Simulation summary

Calculations on cubic RbCaH3 (space group Pm-3m) with r2SCAN+rVV10 yield a volume of 18.1 Å³ per atom. Experiment gives it a volume of 18.80 Å³/atom (diffraction).
Calculations on monoclinic Bi7Cu11Sb5S23 (space group Pm) with DFT (r2SCAN) yield a volume of 22.3 Å³ per atom.
Calculations on Fe3Co4Zn (space group Im-3m) with DFT (r2SCAN) yield a volume of 11.4 Å³ per atom.
Calculations on orthorhombic RhSiP (space group Pmn21) with DFT (r2SCAN) yield a volume of 15.0 Å³ per atom.